DFT results

Calculations on PdCoLa₃ [P2₁/c] with r2SCAN yield a maximum ρλ over the transport axes of 40.4 ×10⁻¹⁶ Ω m². With r2SCAN, we obtain for Ti2V2N3 [C2/m] a second-order elastic constant C46 of -14.7 GPa. Calculations on LiTiSn(PO4)3 [R3c] with r2SCAN yield a mean atoms-in-molecules (AIM) basin volume for Li of 3.8 Å^3, a mean atoms-in-molecules (AIM) basin volume for Ti of 6.9 Å^3, a mean atoms-in-molecules (AIM) basin volume for Sn of 9.2 Å^3, a mean atoms-in-molecules (AIM) basin volume for P of 2.8 Å^3 and a mean atoms-in-molecules (AIM) basin volume for O of 16.2 Å^3. Calculations on MgHfZnGa [Pmmm] with r2SCAN yield a number of electrons in occupied 5d states per Hf atom of 3.7, a normalized first moment of the occupied Hf 5d projected density of states about EF of -2.05 eV, a number of electrons in occupied 3d states per Zn atom of 9.9, a normalized first moment of the occupied Zn 3d projected density of states about EF of -7.46 eV, a number of electrons in occupied 4s states per Ga atom of 1.3 and a normalized first moment of the occupied Ga 4s projected density of states about EF of -6.77 eV. With r2SCAN, we obtain for SnYbTeO₆ [P312] a Fermi-level DOS projected onto Yb 5d orbitals (per eV per Yb atom) of 0.023, a Fermi-level DOS projected onto Yb 4f orbitals (per eV per Yb atom) of 3.39, a Fermi-level DOS projected onto Sn 5s orbitals (per eV per Sn atom) of 0.032, a Fermi-level DOS projected onto Sn 5p orbitals (per eV per Sn atom) of 0.004, a Fermi-level DOS projected onto Te 5s orbitals (per eV per Te atom) of 0.15 and a Fermi-level DOS projected onto Te 5p orbitals (per eV per Te atom) of 0.003. With r2SCAN, we obtain for Co₆BaS₈ [R-3] an electric field gradient Vzz at Ba of -8.53 ×10²¹ V/m², a Ba quadrupolar asymmetry parameter ηQ of 0.02, a Ba quadrupolar coupling constant CQ (absolute value) of 48.7 MHz, a highest nuclear quadrupole resonance frequency of barium of 24.3 MHz, an electric field gradient Vzz at Co of -3.13 ×10²¹ V/m² and a Co quadrupolar asymmetry parameter ηQ of 0.29. With r2SCAN, we obtain for Ga₂Ni₃Y [Cmmm] a volume of 14.6 Å3/atom. In experiments on Ga2Ni3Y (P6/mmm), the volume is 14.99 Å³/atom (diffraction). With r2SCAN+U, we obtain for SnCu₃Ba₄O₉ [Pm-3n] a magnetic moment per atom of 0.00 μB per atom. Calculations on Tl₄Sb₂O₅ [Cm] with r2SCAN yield an E_form of -1.02 eV atom⁻¹. Calculations on Ga₆Cu₄La [P-6m2] with r2SCAN yield a volume of 16.0 Å3/atom. With r2SCAN+rVV10, we obtain for Cs2K2CdSb2 [R-3m] a conduction-band effective mass of 0.29 mₑ. Calculations on Ru₂MgLaGe₂ [P4mm] with r2SCAN yield a bandwidth of hyperbolic dispersion of 0.00 eV and a mean imaginary part of the interband dielectric function from 800 to 2500 nm of 11.